Within HSE, Au4In2Si (space group P2_1/m, No. 11) is found to have a calculated band gap of 0.00 eV.
LiTlBaBr4 (space group P2_1/m, No. 11) was studied in r2SCAN+rVV10, where its calculated band gap equals 4.44 eV.
LiRuF6 (space group R-3, No. 148) was studied in HSE, where its calculated band gap equals 3.63 eV.
Nb6VFe (space group I4/mmm) was studied in r²SCAN, where its calculated band gap equals 0.00 eV.
Within r2SCAN+rVV10, Cs2CuBr3Cl (space group Immm) is found to have a calculated band gap of 0.00 eV.
K2Y2NpS6 (space group C2/m, No. 12) was studied in HSE, where its calculated band gap equals 3.05 eV.
Within r2SCAN+rVV10, Pu2H2Br3Cl (space group P3m1) is found to have a calculated band gap of 0.60 eV.
RbMgVI6 (space group C2) was studied in HSE, where its calculated band gap equals 1.89 eV.
C14H8N2O9Ru3 (space group P-1, No. 2) was studied in r2SCAN+rVV10, where its calculated band gap equals 2.63 eV.
Within GW (G0W0@r2SCAN), MgBeSi2P4 (space group I-4) is found to have a calculated band gap of 2.23 eV.
CeNiIn4 (space group Cmcm, No. 63) was studied in r²SCAN, where its calculated band gap equals 0.00 eV. In experiments on CeNiIn4 (Cmcm), the band gap is 0 eV (metallic, no gap).
Within HSE, Tl3Ce3SnS8 (space group R-3m, No. 166) is found to have a calculated band gap of 0.55 eV.
Ti4MoTe4 (space group I4/m, No. 87) was studied in HSE, where its calculated band gap equals 0.07 eV.
SrIrAl2 (space group Cmcm) was studied in r²SCAN, where its calculated band gap equals 0.00 eV.
Sr2TaMoO6 (space group I4/m, No. 87) was studied in HSE, where its calculated band gap equals 2.01 eV.
NaGaHfBr6 (space group P-31c, No. 163) was studied in HSE, where its calculated band gap equals 2.86 eV.